BEEF-vdW predicts that FeSn (space group Cmmm) has a calculated bandgap of 0.00 eV. As measured, FeSn (P6/mmm) has a band gap of 0 eV (metallic, no gap).
GGA-PBEsol predicts that AlPdBaSi2 (space group #107) (remark: without LO-TO splitting) has a highest Γ-point phonon frequency of 309 cm^-1.
PET-OMAD-S (machine-learned potential) gives CoTa2 (space group #140) ((110) plane strained biaxially by +2%, remaining dimensions unchanged) (remark: without LO-TO splitting) a highest Γ-point phonon frequency of 269 cm^-1.
PET-OMat-S (machine-learned potential) predicts that AgAu2Cu2 (space group #15) ((001) in-plane biaxial strain of +0.75%) has a strain energy of 0.725 meV/atom and a ⟨σ∥⟩ (tension positive) of 0.991 GPa.